{"compound": "ScPt5In2", "space_group": "#139", "system": "+1.5% biaxial strain in the (001) plane", "method": "DFT-PBEsol", "density of states within about 0.2 eV of the Fermi energy [states/eV per atom]": 0.274, "E_strain [meV/atom]": 4.504, "average of the two in-plane principal stresses (tension taken as positive) [GPa]": 2.973}
{"compound": "H3GaNF3", "space_group": "Aem2", "system": "+1.5% biaxial strain in the (010) plane", "method": "WC", "electron effective mass [mₑ]": 0.56}
{"compound": "BaBiF6", "space_group": "C2/m", "system": "on the lattice of CaBiF6", "method": "r²SCAN+D3(BJ)", "density of states within about 0.2 eV of the Fermi energy [states/eV per atom]": 0.533}
{"compound": "PuRh3", "space_group": "#221", "system": "+3% biaxial strain in the (110) plane", "method": "rVV10", "density of states within about 0.2 eV of the Fermi energy [states/eV per atom]": 4.127, "mean Fermi speed [10⁵ m/s]": 1.042, "E_strain [meV/atom]": 25.32, "average of the two in-plane principal stresses (tension taken as positive) [GPa]": 8.185}
{"compound": "TiSSe4O12", "space_group": "P-1", "method": "MACE-MPA-0 (machine-learned potential)", "polycrystalline shear modulus in the Voigt-Reuss-Hill approximation [GPa]": 20.91, "E_Hill [GPa]": 52.64, "Poisson's ratio (Voigt–Reuss–Hill average)": 0.258, "polycrystalline P-wave velocity [km/s]": 4.161, "transverse elastic wave velocity in the polycrystal [km/s]": 2.375, "ΘD (elastic) [K]": 321.3}
{"compound": "NbRu2Li", "space_group": "Fm-3m", "system": "on the lattice of NbRu2Zn", "method": "PET-OMat-S (machine-learned potential)", "polycrystalline P-wave velocity [km/s]": 5.138, "transverse elastic wave velocity in the polycrystal [km/s]": 2.450, "ΘD (elastic) [K]": 333.5}
{"compound": "tetragonal scheelite BiVO4", "space_group": "#88", "system": "-1% uniaxial strain along [001]", "method": "DFT-r2SCAN", "volume [Å³ per atom]": 12.7, "measured": "unstrained BiVO4 (Pbcn): volume 13.51 Å³/atom (diffraction)"}
{"compound": "Zr2VS4Se2", "space_group": "#8", "method": "r²SCAN+D3(BJ)", "density of states within about 0.2 eV of the Fermi energy [states/eV per atom]": 0.338, "spin polarisation near the Fermi level [%]": 85.54, "highest spin moment of any atom [Bohr magnetons]": 1.332}
{"compound": "Al6PSb5", "space_group": "#47", "system": "at 1.5 GPa", "method": "DFT (LDA)", "density of states within about 0.4 eV of the Fermi energy [states/eV per atom]": 0.479}
{"compound": "ScCu4As2", "space_group": "P42/mnm", "method": "DFT-HSE06", "remark": "doubtful: it includes the strain energy of another functional's geometry", "E_f [eV atom⁻¹]": -0.47}
{"compound": "Co4PtCu4", "space_group": "#139", "method": "DFT-PBEsol", "net spin moment [μB/atom]": 0.75}
{"compound": "InCoS2", "space_group": "#194", "method": "MS2", "density of states within about 0.2 eV of the Fermi energy [states/eV per atom]": 0.279}
{"compound": "cubic perovskite TlMnF3", "method": "B3PW91", "net spin moment [μB/atom]": 0.00}
{"compound": "HfTeHI", "space_group": "#160", "system": "+2.25% shear strain between [1-100] and [0001]", "method": "rVV10", "computed band-gap energy [eV]": 1.35}
{"compound": "Pt5Al7", "space_group": "#38", "system": "on the lattice of Ag5Al7", "method": "DFT-r2SCAN", "density of states within about 0.4 eV of the Fermi energy [states/eV per atom]": 0.375}
{"compound": "ZnBi2", "space_group": "#164", "method": "optB88-vdW", "mean Fermi speed [10⁵ m/s]": 6.993}
{"compound": "AgRu", "space_group": "#166", "method": "DFT (LDA)", "density of states within about 0.2 eV of the Fermi energy [states/eV per atom]": 1.286, "mean Fermi speed [10⁵ m/s]": 3.758}
{"compound": "PdNiInSn", "space_group": "#99", "method": "vdW-DF2", "density of states within about 0.2 eV of the Fermi energy [states/eV per atom]": 0.460, "mean Fermi speed [10⁵ m/s]": 6.189}
{"compound": "LaZn2GaAl", "space_group": "#44", "system": "-0.5% biaxial strain in the (001) plane", "method": "AM05", "computed band-gap energy [eV]": 0.00}
{"compound": "C5H5NTe3", "space_group": "#2", "system": "at 3 GPa", "method": "HSE06+D3(BJ)", "computed band-gap energy [eV]": 0.63}
{"compound": "Ba2PdS", "space_group": "R-3m", "method": "optB86b-vdW", "volume [Å³ per atom]": 32.9}
{"compound": "ZrMo2O8", "space_group": "#164", "method": "r²SCAN+rVV10", "harmonic mean of the directional hole effective masses [mₑ]": 3.184}
{"compound": "YGaI2Cl2", "space_group": "#2", "method": "rVV10", "computed minimum direct energy gap [eV]": 1.698}
{"compound": "MnFe3PtNi3", "space_group": "#115", "method": "DFT-r2SCAN", "E_f [eV atom⁻¹]": -0.08}
{"compound": "Mn3Fe6Ni4Pd2", "space_group": "P-1", "system": "on the lattice of Mn3Fe6Co2Ni4", "method": "DFT-r2SCAN", "density of states within about 0.4 eV of the Fermi energy [states/eV per atom]": 0.677, "spin polarisation near the Fermi level [%]": -47.43, "highest spin moment of any atom [Bohr magnetons]": 3.350}
{"compound": "AuCu2GaS4", "space_group": "#121", "method": "MS2", "reflectivity R(λ = 589 nm) [%]": 2.917, "refractive index n (λ = 589 nm)": 1.292, "imaginary part of the refractive index at 589 nm": 0.264, "refractive index n (λ = 193 nm)": 2.122, "imaginary part of the refractive index at 193 nm": 1.412}
{"compound": "C4H5F2NO2", "space_group": "#14", "method": "r²SCAN+D3(BJ)", "electron effective mass [mₑ]": 2.71}
{"compound": "VCu7", "space_group": "#225", "method": "HISS", "density of states within about 0.2 eV of the Fermi energy [states/eV per atom]": 0.262, "spin polarisation near the Fermi level [%]": -21.06, "highest spin moment of any atom [Bohr magnetons]": 2.498}
{"compound": "Sr5N2Se2", "space_group": "#12", "system": "at 8 GPa", "method": "DFT-HSE06", "computed minimum direct energy gap [eV]": 2.169, "harmonic mean of the directional hole effective masses [mₑ]": 0.886}
{"compound": "TiBi", "space_group": "#194", "system": "started as P63/mmc", "method": "MACE-MPA-0 (machine-learned potential)", "energy relative to the CsCl-type phase [meV/atom]": -86.95}
{"compound": "double perovskite MgLa2GeO6", "system": "-3% biaxial strain in the (0001) plane, other dimensions held", "method": "DFT-r2SCAN", "computed minimum direct energy gap [eV]": 4.985}
{"compound": "Co2Pd2Ni3", "space_group": "#160", "method": "EAM (force field)", "elastic constant C44 [GPa]": 54.27, "Poisson's ratio (Voigt–Reuss–Hill average)": 0.336, "polycrystalline P-wave velocity [km/s]": 4.975, "transverse elastic wave velocity in the polycrystal [km/s]": 2.474, "ΘD (elastic) [K]": 358.1}